DFT results

| Crystal | Symmetry | System | Functional | Remark | Result | measured |
|---|---|---|---|---|---|---|
| 6R-plumbous iodide | - | ultrathin sheet, 1-layer slab | rev-vdW-DF2 | - | electron affinity 3.96 eV | - |
| tetragonal Al$_{5}$P$_{3}$Sb$_{2}$ | No. 119 | $\mathrm{Zn_{Al}}$ (site 2 of 3), 4% Zn doping | PBE+D3 | doubtful | net spin moment of the cell 0.387 μB; largest spin moment on one atom 0.032 μB | - |
| Ti2HfCN2 | P3m1 | under +2.4% of biaxial strain in the (0001) plane | GGA-PBEsol | - | density of states within about 0.4 eV of the Fermi level 0.342 states/eV per atom | - |
| monoclinic Nb$_{6}$C$_{5}$ | - | - | GGA-PBEsol | - | volume 11.9 Å³ per atom | volume 12.00 Å³/atom (diffraction) |
| rutile magnesium difluoride | - | $\mathrm{V_{Mg}}^{0}$, F-rich limit, 24-atom supercell | GGA-PBE | - | defect formation energy 1.97 eV | - |
| orthorhombic CoNiB | No. 46 | (010) face, 4.9 Å thick film | PET-OMat-S (machine-learned potential) | - | surface energy 2.81 J/m² | - |
| trigonal lutetium(III) fluoride | No. 164 | (11$\bar{2}$0) face, 5.8 Å thick film | r²SCAN | - | electron affinity 1.28 eV | - |
| orthorhombic Ba$_{2}$SrHfTi$_{2}$O$_{9}$ | No. 65 | - | r²SCAN | doubtful: the cell and its end members may not have kept one structure | energy of mixing from Ba2SrTi3O9 and Ba2SrHf3O9 in the Cmmm structure 9.049 meV/atom | - |
| SiSn | F-43m | (110) surface, 8.5 Å film, hydrogen-capped | LAK | - | ionization potential 4.81 eV | - |
| monoclinic Y$_{2}$SiGeO$_{7}$ | No. 8 | - | HSE06@PBE | - | calculated band gap 6.34 eV | - |
| monoclinic In$_{4}$Ga$_{2}$Se$_{5}$S | No. 8 | ultrathin sheet, thickness of 2 layers | PBE+D3(BJ) | - | cleavage energy 0.32 J/m² | - |
| m-hafnium(IV) oxide | - | (001) face, 5.3 Å thick film | GGA-PBEsol | doubtful: a label or description may not fit the structure that was computed | electron affinity 2.84 eV | HfO2 (phase not stated): electron affinity 2.5 eV |